First-principles data

At the DFT (PBEsol) level, Ni<sub>2</sub>GeSi [No. 25] shows a density of states within about 0.4 eV of the Fermi energy of 0.290 states/eV per atom.
According to PET-OMAD-S (machine-learned potential), TaNaO<sub>3</sub> [No. 127] (pressure: 8 GPa) has a V/N of 11.3 Å^3/atom. Experiment gives TaNaO3 (Pnma) at ambient pressure a volume of 12.54 Å³/atom (diffraction).
At the MACE-MPA-0 (machine-learned potential) level, CrMnB<sub>7</sub>C [No. 6] shows a lowest q = 0 optical phonon frequency ν<sub>opt</sub> (minus sign if imaginary) of 178.3 cm^-1.
At the DFT (PBEsol) level, defect chalcopyrite In<sub>2</sub>ZnSe<sub>4</sub> (+2% biaxial strain parallel to (001), zero out-of-plane strain) (remark: doubtful: the pseudopotential, basis or grid may have caused an error) shows a strain energy per atom of 6.459 meV atom⁻¹.
At the DFT (PBEsol) level, YLiCs<sub>2</sub>Cl<sub>6</sub> [No. 123] (P4/mmm site ordering, fraction of unlike pairs = 33%) shows a V/N of 29.6 Å^3/atom. Experimentally, YLiCs2Cl6 (Fm-3m) has a volume of 28.82 Å³/atom (diffraction).
According to DFT (PBE), InAl2NP2 [P3m1] (remark: doubtful) has a G<sub>H</sub> of 34.74 GPa, a modulus of elasticity (Hill average) of 91.77 GPa, a second-order elastic constant C<sub>11</sub> of 120.5 GPa, a second-order elastic constant C<sub>12</sub> of 66.82 GPa, a second-order elastic constant C<sub>13</sub> of 51.18 GPa and a second-order elastic constant C<sub>33</sub> of 198.2 GPa.
According to DFT (PBEsol), monoclinic GaInO<sub>3</sub> ((001) in-plane biaxial strain of +1.5%) has a V/N of 12.6 Å^3/atom. As measured, unstrained GaInO3 (P63/mmc) has a volume of 11.42 Å³/atom (diffraction).
At the AM05 level, TiSnPb<sub>2</sub>Se<sub>6</sub> [No. 25] (remark: doubtful: it includes the strain energy of another functional's geometry) shows a formation enthalpy of -0.47 eV/atom.
According to SCAN, NbZrSi<sub>4</sub> [No. 38] has a density of states within about 0.2 eV of the Fermi energy of 0.407 states/eV per atom.
At the PET-MAD-S 1.6 (machine-learned potential) level, SrMgI4 [R-3m] shows a V/N of 39.0 Å^3/atom.
According to DFT (PBEsol), GeSiO<sub>4</sub> [No. 150] has a formation enthalpy of -2.27 eV/atom.
According to MACE-MPA-0 (machine-learned potential), Rh<sub>3</sub>Si<sub>2</sub> [No. 164] ((10-10) in-plane biaxial strain of -1.5%) has a strain energy per atom of 6.276 meV atom⁻¹ and a mean in-plane stress σ<sub>∥</sub> (positive = tensile) of -4.857 GPa.
According to PET-OMat-S (machine-learned potential), WK<sub>2</sub>Cl<sub>6</sub> [No. 225] (pressure: 1 GPa) has a V/N of 26.6 Å^3/atom.
At the PBE+D3(BJ) level, Bi<sub>2</sub>Ca<sub>4</sub>O [No. 139] (under uniaxial strain of +1.5% in the [001] direction) shows a theoretical band gap of 0.75 eV.
According to DFT-LDA, B2 AgLi (remark: doubtful) has a mean Fermi speed of 8.380 10⁵ m/s.
At the SevenNet-0+D3(BJ) (machine-learned potential) level, GaInP<sub>2</sub> [No. 26] (Pm site ordering, fraction of unlike pairs = 67%) shows an energy per atom referenced to the P3m1 atomic arrangement of -19.54 meV atom⁻¹.
According to PBE+D3(BJ), BiVTe4 [P-6m2] has a density of states within about 0.2 eV of the Fermi energy of 0.582 states/eV per atom, a spin polarization P close to the Fermi level of -25.29 % and a maximum local spin moment of 0.878 Bohr magnetons.
According to MS2, Mo<sub>2</sub>ZrHfSi<sub>2</sub> [No. 26] ((001) in-plane biaxial strain of +1.6%) has a density of states within about 0.4 eV of the Fermi energy of 0.450 states/eV per atom.
According to r2SCAN meta-GGA, NaBiTi2O6 [C2/m] (+1% biaxial strain in the (100) plane) has a strain energy per atom of 1.270 meV atom⁻¹ and a mean in-plane stress σ<sub>∥</sub> (positive = tensile) of 1.510 GPa.
According to DFT (PBEsol), SrI<sub>2</sub> [No. 225] has a VRH Poisson's ratio of 0.353, a polycrystalline P-wave velocity of 2.793 km/s, a shear sound speed (polycrystalline) of 1.332 km/s and a Debye temperature Θ<sub>D</sub> from the average sound velocity of 129.1 K.
At the DFT (PBE) level, Fe4Co3Pd [Cmmm] (on the lattice of Fe4Co3Ni) shows a mean NN distance of 2.433 Å and an average nearest-neighbor distance at the 14-coordinate Pd site of 2.671 Å.
According to RPBE, Si<sub>2</sub>CN<sub>4</sub> [No. 41] has a theoretical direct band gap of 4.476 eV.
According to DFT (PBE), Zr3GeO8 [Immm] (remark: without LO-TO splitting) has a maximum zone-center phonon frequency (no LO-TO splitting) of 764 cm^-1.
According to optB88-vdW, SiAl<sub>5</sub> [No. 12] has a theoretical band gap of 0.00 eV.